Within PBE0@PBE, the cadmium lead oxide CdPbO₂ (P4mm, #99) is found to have a calculated lowest direct bandgap of 3.772 eV.
Pd₂Se₃S (P2₁, #4) (-1% biaxial strain parallel to (001)) was studied in rev-vdW-DF2, where its cell length a equals 5.721 Å, its b-axis lattice constant equals 5.816 Å, its unit-cell parameter c equals 7.589 Å, its mass density equals 6.337 g/cm³, its average nearest-neighbor distance ⟨d_NN⟩ equals 2.351 Å and its shortest Pd–neighbor distance in the first coordination shell equals 2.357 Å.
Within DFT-PBE, Pt2Si (P-62m) is found to have a D(E) averaged from about 0.2 eV below to about 0.2 eV above E_F of 0.209 states/eV per atom.
Sn₂CSi (R3m, #160) was studied in DFT-PBEsol, where its enthalpy of formation equals 0.55 eV/atom.
NaLiBa2As2 (P-62m) was studied in DFT-PBE, where its average volume per atom equals 29.5 Å^3/atom.
Within LAK, W is found to have a C44 of 140.0 GPa, a ν_VRH of 0.287, a polycrystalline longitudinal sound velocity of 5.200 km s⁻¹, a polycrystalline transverse sound velocity of 2.840 km s⁻¹ and a Θ_D (elastic) of 373.0 K. When W (Im-3m) is measured, the C44 is 151.4 GPa (bcc, single crystal, 298 K), the Poisson's ratio is 0.28 (polycrystal, 295 K), the longitudinal speed of sound is 5200 m/s (typical value), the transverse speed of sound is 2.86 km/s (298 K) and the Debye temperature is 400 K (compiled low-temperature limit).
Within DFT-PBEsol, the indium gallium phosphide InGaP₂ (P3m1, #156) is found to have a C33 of 158.9 GPa, a C44 of 32.53 GPa, a ν_VRH of 0.271, a calculated Vickers hardness (empirical relation) of 5.947 GPa, a polycrystalline longitudinal sound velocity of 5.274 km s⁻¹ and a polycrystalline transverse sound velocity of 2.955 km s⁻¹.
Within DFT (LDA), the barium palladium phosphide BaPd₂P₂ (P4/mmm, #123) is found to have an average volume per atom of 19.4 Å^3/atom.
Within DFT-PBEsol, Sn₂Ge₅Si (P3m1, #156) (+2.25% strain along [0001], no Poisson relaxation) is found to have an average nearest-neighbor distance ⟨d_NN⟩ of 2.510 Å, a shortest Ge–neighbor distance in the first coordination shell of 2.452 Å and a first-shell Ge bond distance (max.) of 2.702 Å.
Within DFT (LDA), schiavinatoite (BNbO₄) is found to have a calculated E_g of 2.71 eV.
Rb (Im-3m) was studied in DFT-PBEsol, where its D(E) averaged from about 0.2 eV below to about 0.2 eV above E_F equals 0.887 states/eV per atom, its Fermi-surface average of v_F equals 7.352 10⁵ m/s, its modulus of rigidity (Hill average) equals 0.94 GPa, its Young's modulus (Voigt–Reuss–Hill average) equals 2.54 GPa, its C11 equals 3.34 GPa and its C12 equals 2.81 GPa. Experimentally, it has a shear modulus of 0.912 GPa (bcc (A2)), a Young's modulus of 2.35 GPa (bcc, 300 K, annealed), a C11 of 2.96 GPa (bcc) and a C12 of 2.5 GPa (bcc, 298 K).
Within DFT-HSE06, intermetallic Ba₂Sn (Pnma, #62) is found to have a calculated lowest direct bandgap of 0.356 eV.